DFT results

DFT (r2SCAN) predicts that InGaSeTe (space group Ima2) ((001) in-plane biaxial strain of -1.2%) has a volume per atom of 28.8 Å³/atom.

PET-OMat-S (machine-learned potential) gives RuPdGe2 (space group Pmn2_1) a volume per atom of 15.7 Å³/atom.

PET-OMat-S (machine-learned potential) gives Si2N2O (space group Cmc2_1) (at 4 gigapascals) a volume per atom of 11.8 Å³/atom. Measurements on Si2N2O (Cmc21) at ambient pressure find a volume of 11.76 Å³/atom (diffraction).

rev-vdW-DF2 gives GeSe (space group P6_3/mmc) a volume per atom of 22.9 Å³/atom. As measured, GeSe (Pnma) has a volume of 22.91 Å³/atom (diffraction).